When SnPbGe₃Si₃ (space group Pm) (-2% biaxial strain in the (001) plane) is calculated with r2SCAN, the first-shell Pb bond distance (max.) is 2.808 Å and the (001) out-of-plane strain is 1.196 %.
Experiment gives MgH2 (rutile-type, P42/mnm) a formation enthalpy of -75 kJ/mol (from dissociation enthalpy, standard pressure). We ran RPA@r2SCAN on γ-MgH2 (space group Pbcn) (started as Pbcn) and found that its E_form is -0.29 eV/atom.
We ran r2SCAN on PbSnTe₂ (space group R3m) and found that its V/N is 35.4 A^3/atom.
When MgAg2SnS4 (space group I-4) is calculated with r2SCAN, the calculated electronic band gap is 1.26 eV.
We ran r2SCAN on TaWCo₄ (space group Cmmm) (remark: doubtful: it relaxed to a cell whose proportions differ from the given one's by over 8%; without LO-TO splitting) and found that its maximum zone-center phonon frequency (no LO-TO splitting) is 251 cm-1.
When ordered Sn₀.₃₇₅Si₀.₁₂₅Ge₀.₅ (space group Cm) (+3% uniaxial strain along [001], other dimensions held) is calculated with PBEsol (remark: without LO-TO splitting), the maximum zone-center phonon frequency (no LO-TO splitting) is 322 cm-1.
When HfZrGe₂O₈ (space group I4̄m2) (+1.5% biaxial strain in the (100) plane) is calculated with PBEsol, the calculated electronic band gap is 4.02 eV.
Experimentally, unstrained TiC (Fm-3m) has a volume of 10.13 Å³/atom (diffraction). When B1 titanium monocarbide (+1% uniaxial strain along [111]) is calculated with HSE06, the V/N is 10.0 A^3/atom.
When NbTaWMo (space group Pmmm) is calculated with HSEsol, the V/N is 16.3 A^3/atom.
We ran HSE06 on Ba2IrZnO6 (space group Fm-3m) (at 12 GPa) (remark: not the ground state; without LO-TO splitting) and found that its maximum zone-center phonon frequency (no LO-TO splitting) is 837 cm-1.
We ran PET-OMat-S (machine-learned potential) on Ti₃AgN (space group P6₃/mmc) and found that its lowest zone-center optical phonon frequency (negative if imaginary) is 42.06 cm-1.
When MgBe₂ZnS₄ (space group P4̄2m) (-1% biaxial strain in the (001) plane) is calculated with HSE06, the V/N is 17.4 A^3/atom.
We ran LDA on MgTaNi₂ (space group Fm3̄m) (on the lattice of MgTaRu2) and found that its magnetic moment is 0.00 μB/atom.
We ran r2SCAN on CuSbS (space group Pmn21) and found that its E_form is -0.15 eV/atom.
We ran r2SCAN on LuAu4 (space group I4/mmm) and found that its V/N is 19.8 A^3/atom.
We ran PBEsol on In₂SSe₂ (space group I4₁md) and found that its C13 is 6.73 GPa, its C33 is 31.35 GPa, its C44 is 10.58 GPa, its Hill-averaged Poisson ratio is 0.309, its polycrystalline P-wave velocity is 2.593 km s⁻¹ and its polycrystalline transverse sound velocity is 1.364 km s⁻¹.
We ran PBEsol on ScHfAu4 (space group P4/mmm) and found that its intrinsic resistivity at 300 K is 16.8 μΩ cm.
When WCo₅ (space group P6̄2m) is calculated with PET-OMat-S (machine-learned potential), the V/N is 11.3 A^3/atom.
We ran vdW-DF3-opt1 on LaNi₃Si (space group P4mm) (on the lattice of LaPd3Si) and found that its calculated electronic band gap is 0.00 eV.
When PtNi₂Cu₃ (space group P6̄m2) is calculated with r2SCAN, the V/N is 12.0 A^3/atom.
When Hf2NiS4 (space group Cm) is calculated with r2SCAN+rVV10 (remark: doubtful: the gap is so narrow that the bands may be inverted), the electron band mass is 0.72 m_e.
We ran HSE06 on BaMg₂In₂ (space group I4/mmm) (on the lattice of BaMg2Au2) and found that its calculated electronic band gap is 0.00 eV.
When BAl6P6As (space group R3m) is calculated with HSE06, the E_form is -0.54 eV/atom.
We ran PBEsol on Cd₄SSeTe₂ (space group P3m1) and found that its V/N is 30.1 A^3/atom.
We ran PBEsol on CaRuZn₂ (space group P4/mmm) and found that its bulk modulus is 90 GPa.
When Cu₂HgSnSe₂Te₂ (space group Fmm2) (+0.5% uniaxial strain along [010]) is calculated with v2-sregTM, the D(E) averaged from about 0.2 eV below to about 0.2 eV above EF is 0.091 states/eV per atom.
When La₂YCu₃O₆ (space group C2/m) is calculated with N12 (remark: doubtful), the hole effective mass mh* harmonically averaged over directions is 2.083 m_e.
We ran r2SCAN on YAl₂Ga₂N₅ (space group R3m) (remark: without LO-TO splitting) and found that its maximum zone-center phonon frequency (no LO-TO splitting) is 795 cm-1.
We ran r2SCAN on LuZn2In (space group Fm-3m) (remark: doubtful: two programs disagree under PBEsol) and found that its intrinsic resistivity at 300 K is 18.7 μΩ cm.
We ran PET-OMat-S (machine-learned potential) on V5Mo3 (space group Pmm2) (remark: without LO-TO splitting) and found that its maximum zone-center phonon frequency (no LO-TO splitting) is 300 cm-1.
When BeZn₂CdS₄ (space group P4̄2m) is calculated with r2SCAN, the low-frequency dielectric constant is 8.7.
We ran PET-OMAD-S (machine-learned potential) on LiTiRhGe (space group F4̄3m) and found that its V/N is 13.4 A^3/atom.